Computed values

Ni2MnO4 (space group Cmmm, orthorhombic) / derived from r2SCAN and from harmonic phonons (PBEsol) / PBEsol harmonic phonon heat capacity per unit volume at 298 K 3.22 MJ/(m³·K)
KYNi2P2 (space group P63/mmc) / r2SCAN / E_form -0.88 eV atom⁻¹
chalcopyrite CaGeN2 / r2SCAN, averaged at 300 K / avg. m_h* 0.98 mₑ
rock salt NbC (space group Fm-3m, cubic), wavelength: 633, thickness: 10 / PBEsol / CIELAB yellow-blue coordinate b* 7 / CIELAB chroma C*_ab 7 / planar-surface α_s 39 % / daylight transmittance at a film thickness of 10 nm 39 % / width of the hyperbolic energy window 0.00 eV / polarised reflectance contrast ΔR at 633 nm 0 points
LaCuO3 (space group Pnma) / r2SCAN / magnetic moment per atom 0.00 μB/atom
LiCoAs (space group P4/nmm, tetragonal) / r2SCAN / transport spin polarisation P_t 0.0 % / minimum plasma energy ħω_p over all directions 2.07 eV / maximum directional plasma frequency ω_p,max 3.57 eV / ρλ 17.1 10⁻¹⁶ Ω m² / product of bulk resistivity and mean free path along the most favourable axis 13.2 10⁻¹⁶ Ω m² / resistivity times electron mean free path along the axis where the product is largest 42.2 10⁻¹⁶ Ω m²
Na5Li4Ta3S12 (space group P2/c) / HSE06 / cell volume per atom 19.2 Å³ per atom
Ca3N (space group P-3m1, trigonal) / r2SCAN / calculated density 2.00 g/cm³ / energy relative to competing phases 36 meV per atom / E_coh 3.40 eV atom⁻¹ / DOS at the Fermi level 0.41 per eV per atom
NaSn2 (space group P4/nmm, tetragonal) / r2SCAN / magnetic moment per atom 0.00 μB/atom
MoMn2B4 (space group Immm) / PBE / transport spin polarization (negative if minority spins dominate) -29 % / squared plasma energy (ħω_p)² of the majority spin channel less that of the minority channel -5.0 eV²
Hg3ZrS2Cl6 (space group P21/c) / a calculation of effective masses (r2SCAN on HSE06+D3's structure, without spin-orbit coupling) / avg. m_h* 3.35 mₑ / electron DOS mass 2.12 mₑ / minimum directional electron effective mass 1.06 mₑ / largest principal value of the conduction-band effective mass tensor 1.63 mₑ / vertical energy gap from the conduction band edge to the next band up 0.00 eV / valence-band DOS effective mass 4.75 mₑ
Ca5Sb2O2 (space group P4/mmm, tetragonal) / r2SCAN+rVV10 / magnetic moment per atom 0.00 μB/atom
La4S2O4(SO4) (space group C222, orthorhombic) / r2SCAN+D4 / calculated density 5.19 g/cm³ / energy relative to competing phases 77 meV per atom
CaCr2As2 (space group I4/mmm) / r2SCAN / E_form -0.65 eV atom⁻¹
YZn2 (space group Imma, orthorhombic) / isotropic Eliashberg theory in PBEsol / isotropic Eliashberg T_c 0.5 K
RbFeSe2 (space group Immm, orthorhombic) / HSE06 / calculated smallest direct gap 2.17 eV
TlSbP2S6 (space group P21, monoclinic) / G0W0 with spin-orbit coupling / calculated energy gap 2.96 eV [experiment: band gap = 2.34 eV (powder, diffuse reflectance)]
Pb2MoO4F2 (space group Aea2, orthorhombic) / r2SCAN+rVV10 / cell volume per atom 14.5 Å³ per atom
γ-AgI / an optimally tuned hybrid (PBE-based) / tuned short-range Hartree–Fock exchange fraction 34.9 % / spread of the Wannier function used for tuning 5.88 Å²
Bi2Te (space group P-3m1, trigonal) / r2SCAN / cell volume per atom 34.0 Å³ per atom
InTe (space group R3m, rhombohedral) / r2SCAN / valence-band DOS effective mass 0.532 mₑ / splitting between the top two valence bands at the VBM 0.98 eV / mean effective mass m* of the heavier charge carrier 0.31 mₑ
ThNCl (space group P4/nmm, tetragonal) / r2SCAN+rVV10 / frequency of the lowest Γ-point optical mode 100 1/cm / wavenumber of the highest vibrational mode at the Brillouin zone center with TO–LO splitting 637 1/cm / minimum eigenvalue of the static dielectric tensor 11.68
NaVO3 (space group Cm, monoclinic) / r2SCAN / calculated density 3.49 g/cm³ / energy relative to competing phases 68 meV per atom / E_coh 5.29 eV atom⁻¹ [experiment: NaVO3 (β, metamunirite, Pnma): density = 2.92 g/cm³ (calculated from unit cell, X-ray)]
Ba3Ni4P4H2 (space group I4/mmm, tetragonal) / r2SCAN, from the Fermi surface / average Drude plasma frequency 2.80 eV